At the AM05 level, CdHg2ZnS4 (P3m1) shows a volume of 24.2 Å³ per atom.
According to OFR2, NbRu4Al3 (P4/mmm) has a volume of 13.8 Å³ per atom.
According to rev-vdW-DF2, SnGe6Se3Te4 (R3m) (+1.5% biaxial strain in the (0001) plane) has a volume of 26.5 Å³ per atom.
According to PBEsol, SrAuAl2Ge (I4mm) (under 1.5 GPa pressure) has a volume of 20.1 Å³ per atom.
At the r2SCAN level, Mo5Ge3 (I4/mcm) ([001] axis strained uniaxially by +1.5%) shows a volume of 15.1 Å³ per atom.
According to rev-vdW-DF2, Ga7AlSe5S3 (P3m1) (under 1 GPa pressure) has a volume of 23.0 Å³ per atom.
According to HSE06, Co4SiGe (Pmc21) (remark: doubtful: the cell isn't fully relaxed) has a volume of 11.8 Å³ per atom.
At the r2SCAN level, LaAu2Li2 (I4/mmm) (+1.6% biaxial strain in the (001) plane) shows a volume of 21.5 Å³ per atom.
At the EAM (force field) level, PdPt5 (C2/m) ([010] axis strained uniaxially by -0.75%) shows a volume of 14.9 Å³ per atom.
At the r2SCAN level, CrPt4CoP (P4/mmm) (remark: doubtful) shows a volume of 14.6 Å³ per atom.
At the PBEsol level, Ta3V2Ni (Cmmm) shows a volume of 14.9 Å³ per atom.
According to HISS, CuInTe2 (Pmn21) ((001) plane strained biaxially by -1.5%) has a volume of 29.9 Å³ per atom. In experiments on unstrained CuInTe2 (I-42d), the volume is 29.33 Å³/atom (diffraction).
According to LDA, MnFeHfSi2 (I-4m2) has a volume of 13.2 Å³ per atom.
According to LDA, rocksalt CdO has a volume of 12.5 Å³ per atom. When it is measured, the volume is 12.94 Å³/atom (diffraction).
According to rigid-ion Morse (force field), SiGe5O12 (Cm) (under 1.5 GPa pressure) has a volume of 13.9 Å³ per atom.
According to PBEsol, HgInGa4Se8 (P-42m) has a volume of 25.9 Å³ per atom.